DFT results

Crystal; Symmetry; Case; Functional; Remark; Result; lab value
Cl₄Cs₂I₂Sn; I4/mmm, No. 139; -; PET-OMat-S+D3(BJ) (machine-learned potential); -; bulk modulus 12 GPa; -
HfTa₂W₅; P-4m2, No. 115; -; BEEF-vdW; -; volume per atom 17.1 Å³ per atom; -
Au₃PdZn₄; P4/mmm, No. 123; -; HISS; -; calculated band gap 0.00 eV; -
bismuth sulfide chloride; P2₁/m, No. 11; -; SCAN+rVV10; -; volume per atom 28.2 Å³ per atom; BiSCl (Pnma): volume = 25.79 Å³/atom (diffraction)
LaAlPAs; Cm; -; DFT-r2SCAN; -; volume per atom 26.2 Å³ per atom; -
chalcopyrite BeP₂Sn; -; -; PET-OMAD-S (machine-learned potential); -; volume per atom 19.5 Å³ per atom; -
β-TaNO; P21/c; -2% biaxial strain in the (001) plane; r2SCAN+D3(BJ)-ATM; -; "ε∞ (isotropic average) 7.960; mean long-wavelength refractive index 2.821"; -
HfRhNiSn; F-43m; -; DFT-r2SCAN; without LO-TO splitting; highest optical phonon frequency at Γ 170 cm^-1; -
CuBiW2O8; P1; +1% biaxial strain in the (001) plane; DFT-r2SCAN; without LO-TO splitting; highest optical phonon frequency at Γ 888 cm^-1; -
FeMnNbSn; F-43m, No. 216; -; DFT-r2SCAN; -; hole effective mass (harmonic mean over directions) 0.578 m₀; -
NTi₄; Pm-3m, No. 221; constrained to the Zr₄N lattice; DFT-r2SCAN; doubtful: the cells may be in different spin or electronic states, so their differences needn't come from the stated change; "density of states within about 0.2 eV of the Fermi energy 1.005 states/eV per atom; polarization-averaged intraband plasma energy 2.684 eV; (ρλ)_avg over directions 18.06 10⁻¹⁶ Ω m²"; -
Al₃As₃GaP; Pm, No. 6; -; DFT-r2SCAN; -; "speed of sound (shear waves, polycrystal) 3.537 km/s; Debye temperature from elastic constants 415.8 K"; -
Cd2Mg2STe3; Pmm2; -; DFT-r2SCAN; -; calculated direct band gap 1.792 eV; -
BiLiRuTi; F-43m, No. 216; -; DFT (LDA); without LO-TO splitting; highest optical phonon frequency at Γ 390 cm^-1; -
Mg₂NaP₂Rb; P4mm, No. 99; -; PET-OMat-S (machine-learned potential); -; volume per atom 25.6 Å³ per atom; -
K5AuBi2; R-3m; -; DFT-PBEsol; -; conduction-band effective mass 0.14 m₀; -
Al₂Au₅Zn; Cmmm, No. 65; -; DFT-PBEsol; -; enthalpy of formation -0.28 eV/atom; -
GaGeLa; P6/mmm, No. 191; -; BLYP; doubtful: it includes the strain energy of another functional's geometry; enthalpy of formation -0.60 eV/atom; -
Ca2OS; R-3m; -; DFT-r2SCAN; -; hole effective mass (harmonic mean over directions) 0.634 m₀; -
CdSiP2; I-42d; -; N12; without LO-TO splitting; highest optical phonon frequency at Γ 488 cm^-1; -
MgSrZn₂; R-3m, No. 166; -; HISS; -; volume per atom 26.2 Å³ per atom; -
MoVS2Se2; P3m1; at 3 GPa; DFT (LDA); -; net magnetization 0.05 μ_B/atom; -
Ca3MgO; Pm-3m; -; DFT-PBEsol; -; density of states within about 0.2 eV of the Fermi energy 0.604 states/eV per atom; -
tetragonal hafnium dioxide; -; +3.6% [001]/[110] shear strain; DFT (LDA); -; "energy relative to the unstrained structure 1.587 meV atom⁻¹; shear stress τ 1.357 GPa"; -